Ca2Rh5B4 (Fmmm): calculated and measured properties

Volume. Calculations give 13.83 Å³/atom with GGA-PBE, 13.64 Å³/atom with the RPA on the volume (on r2SCAN's orbitals) and 13.61 Å³/atom with r²SCAN. Measurements give 13.54 Å³/atom (diffraction).